First-principles data

Q: What does PET-OMat-S (machine-learned potential) give for Au3CuSn4 (space group P-3m1)?
A: The volume is 23 Å^3/atom.

Q: What does CHGNet 0.3.0 (machine-learned potential) give for tetragonal Ru₂LaP₂ (space group I4/mmm, No. 139) (+2.4% equibiaxial strain in (110))?
A: The volume is 18 Å^3/atom.

Task: estimate the LAK result for tetragonal Ag₂BaGeS₄ (space group I4̄2m, No. 121).
Answer: volume 25 Å^3/atom
Experiment gives Ag2BaGeS4 (I-42m) a volume of 23.36 Å³/atom (diffraction).

Q: What does DFT-PBEsol give for monoclinic CrCaCl₅ (space group C2/c, No. 15) (↑↓↑↓ spin stacking of (001) planes)?
A: The volume is 24 Å^3/atom.